First-principles data

Formula & Space group & measured & Theory & Result \\
\hline
alpha′-Ga2S3 & Cc, #9 & volume 21.34 Å³/atom (294 K, diffraction) & r2SCAN & volume 22.0 Å³/atom \\
Bi2FeGaO6 & P1, #1 & - & HSE06 & calculated least direct gap 3.25 eV \\